{"formula": "ZnGaPS", "sg": "R3m, rhombohedral", "xc": "HSE06", "computed Eg^dir [eV]": 2.79}
{"formula": "CdGaPS", "sg": "R3m, rhombohedral", "xc": "HSE06", "computed Eg^dir [eV]": 2.13}
{"formula": "ZnGaAsTe", "sg": "R3m, rhombohedral", "xc": "HSE06+D3", "computed Eg^dir [eV]": 0.90, "computed Eg (with SOC) [eV]": 0.64, "mass density [g/cc]": 5.69, "decomposition energy ΔEd (compound minus competing phases) [meV/atom]": 58}
{"formula": "KNb3O8", "sg": "P21/m, monoclinic", "xc": "HSE06", "computed Eg^dir [eV]": 4.44, "mass density [g/cc]": 3.97}
{"formula": "Mn3Si2Se6", "sg": "P-31c, trigonal", "xc": "HSE06", "computed Eg^dir [eV]": 2.39}
{"formula": "Ca4Ag2O7", "sg": "P21/c, monoclinic", "xc": "r²SCAN+U", "computed Eg^dir [eV]": 1.03}
{"formula": "CuMg2AlSe4", "sg": "I-42m", "xc": "HSE06", "computed Eg^dir [eV]": 2.72}
{"formula": "In2Se5", "sg": "C2/m", "xc": "HSE06", "computed Eg^dir [eV]": 1.68, "computed Eg (with SOC) [eV]": 1.42}
{"formula": "La2ZnO4", "sg": "P42/ncm, tetragonal", "xc": "HSE06", "computed Eg^dir [eV]": 3.26, "computed Eg (with SOC) [eV]": 3.26, "mass density [g/cc]": 6.87, "decomposition energy ΔEd (compound minus competing phases) [meV/atom]": 89}
{"formula": "orthorhombic SiAs2", "xc": "HSE06", "computed Eg^dir [eV]": 1.68, "computed Eg (with SOC) [eV]": 1.54}
{"formula": "Sc2OSe2", "sg": "Pnma, orthorhombic", "xc": "HSE06", "computed Eg^dir [eV]": 2.11, "computed Eg (with SOC) [eV]": 2.04}
{"formula": "CuHg2AlS4", "sg": "I-4, tetragonal", "xc": "r²SCAN+rVV10", "computed Eg^dir [eV]": 0.51}
{"formula": "B3 BeTe", "observed": "smallest direct gap = 4.1 eV (298 K)", "xc": "HSE06", "computed Eg^dir [eV]": 4.49}
{"formula": "chalcopyrite AgGaS2", "sg": "I-42d", "observed": "band gap = 2.56 eV", "xc": "HSE06", "computed Eg^dir [eV]": 2.29}
{"formula": "Sr3AlO4F", "sg": "I4/mcm, tetragonal", "xc": "HSE06", "computed Eg^dir [eV]": 6.30}
{"formula": "ordered Mg0.5Cd0.25Zn0.25S", "sg": "I-42m, tetragonal", "xc": "HSE06", "computed Eg^dir [eV]": 3.47}
{"formula": "stannite Ag2CdGeSe4", "xc": "HSE06", "computed Eg^dir [eV]": 0.88, "computed Eg (with SOC) [eV]": 0.78}
{"formula": "Bi6TeO12", "sg": "R-3, rhombohedral", "xc": "HSE06+D3", "computed Eg^dir [eV]": 3.89, "mass density [g/cc]": 9.11, "decomposition energy ΔEd (compound minus competing phases) [meV/atom]": 0}
{"formula": "CuInSeS", "sg": "I212121, orthorhombic", "observed": "CuInSeS (alloy, I-42d): band gap = 1.2 eV", "xc": "HSE06", "computed Eg^dir [eV]": 1.06, "mass density [g/cc]": 5.19, "decomposition energy ΔEd (compound minus competing phases) [meV/atom]": 6}
{"formula": "DySb3S6", "sg": "P21/m, monoclinic", "xc": "HSE06", "remark": "4f levels left out", "computed Eg^dir [eV]": 1.52, "computed Eg (with SOC) [eV]": 1.49}
{"formula": "γ-Ca2GeO4", "xc": "HSE06", "computed Eg^dir [eV]": 5.56, "computed Eg (with SOC) [eV]": 5.46}
{"formula": "ordered CuGaTe1.5S0.5", "sg": "Fmm2, orthorhombic", "xc": "HSE06", "computed Eg^dir [eV]": 0.83, "computed Eg (with SOC) [eV]": 0.53}
{"formula": "pre-perovskite PbTiO3", "sg": "I4/m", "xc": "HSE06", "computed Eg^dir [eV]": 3.51}
{"formula": "Y2O2Se", "sg": "I4/mmm", "xc": "HSE06", "computed Eg^dir [eV]": 3.49}